First-principles data

When Ga substituting for Sn in CaSnO3 (R-3) (12.5% Ga) is calculated with SCAN+rVV10, the calculated largest energy gap near the Fermi level is 3.636 eV and the calculated E_LUMO − E_HOMO is 0.000 eV. Experimentally, undoped CaSnO3 (R-3) has a band gap of 4.4 eV (powder, optical absorption).
We ran WC on a substitutional Bi impurity at the As site in tetragonal cadmium tin arsenide (CdSnAs2) (P-4m2, No. 115) (1 in 16) and found that its calculated E_LUMO − E_HOMO is 0.000 eV.
When CaAg2S2 (P-3m1) is calculated with r2SCAN+SOC (remark: doubtful: it includes the strain energy of another functional's geometry), the formation energy is -1.05 eV/atom.
We ran HSE06 on a neutral vacant Sn site (site 2 of 2) in orthorhombic Ni3Ag3Sn2 (Pmm2, No. 25) (32-atom cell, from the pure elements) (remark: doubtful: it includes the strain energy of another functional's geometry) and found that its defect formation energy is 1.86 eV.
We ran r2SCAN on orthorhombic K2TeI3Br (Fmm2, No. 42) and found that its vt (polycrystal) is 1.140 km/s and its Debye temperature from elastic wave velocities is 108.4 K.
When the (10-10) surface of trigonal Ga2AlAs3 (P31m, No. 157) (18.0 Å film) is calculated with r2SCAN+rVV10, the surface energy is 0.86 J/m².
We ran HSE06 on a substitutional Ag impurity at the Ru site in tetragonal Ta5Ru (P4/mmm, No. 123) (1 in 4) and found that its DOS within ~0.4 eV of EF is 0.675 states/eV per atom.
When monoclinic Pd10ZnAg (C2/m, No. 12) is calculated with r2SCAN, the mass per unit volume is 11.44 g/cm^3, the mean distance to the closest neighbouring atom is 2.715 Å, the a is 9.151 Å, the unit cell dimension b is 8.274 Å, the cell length c is 4.807 Å and the angle between the a and c axes of the conventional cell is 99.38 °.